[RPBE] fluorite-type cobalt disilicide in Fm-3m, No. 225, -2% equibiaxial strain in (001): volume = 13 Å³ per atom; vs expt.: unstrained CoSi2 (Fm-3m): volume 12.87 Å³/atom (diffraction)
[GFN1-xTB (tight binding)] NiSi2 in Fm-3m, -2% uniaxial strain along [111]: volume = 15 Å³ per atom; vs expt.: unstrained NiSi2 (Fm-3m): volume 13.17 Å³/atom (diffraction)
[MACE-MPA-0 (machine-learned potential)] rock salt lithium chloride: volume = 17 Å³ per atom; vs expt.: volume 17.00 Å³/atom (diffraction)
[MACE-MPA-0 (machine-learned potential)] Cu₄KSe₃ in P4/mmm, No. 123, under uniaxial strain of -1.2% in the [100] direction: volume = 20 Å³ per atom
[DFT (PBE)] ordered Ta₀.₅Nb₀.₅Co₂ in F-43m, No. 216, under uniaxial strain of -2.4% in the [001] direction: volume = 13 Å³ per atom
[r2SCAN meta-GGA] Pu2C3-type lutetium sesquicarbide in I-43d, No. 220: volume = 13 Å³ per atom
[GFN1-xTB (tight binding)] hexagonal gallium nitride, -0.75% equibiaxial strain in (0001): volume = 13 Å³ per atom; vs expt.: unstrained GaN (P63mc): volume 11.52 Å³/atom (diffraction)
[RPBE] rhenium trioxide in P6₃22, No. 182, +3% equibiaxial strain in (0001): volume = 12 Å³ per atom; vs expt.: unstrained ReO3 (Pm-3m): volume 13.02 Å³/atom (diffraction)
[r2SCAN meta-GGA] In₄N₅Y in I4/m, No. 87, +0.75% equibiaxial strain in (001): volume = 13 Å³ per atom
[MACE-MPA-0 (machine-learned potential)] CoGe₃Pd₂Ti₃ in Amm2, No. 38, under uniaxial strain of -0.5% in the [100] direction: volume = 15 Å³ per atom
[rigid-ion Morse (force field)] ordered Mg₀.₅Zn₀.₅O in P3m1, No. 156: volume = 12 Å³ per atom
[PET-OMat-S (machine-learned potential)] hafnium silicate in F-43m, No. 216, under uniaxial strain of -1.2% in the [111] direction: volume = 23 Å³ per atom; vs expt.: unstrained HfSiO4 (I41/amd): volume 10.73 Å³/atom (diffraction)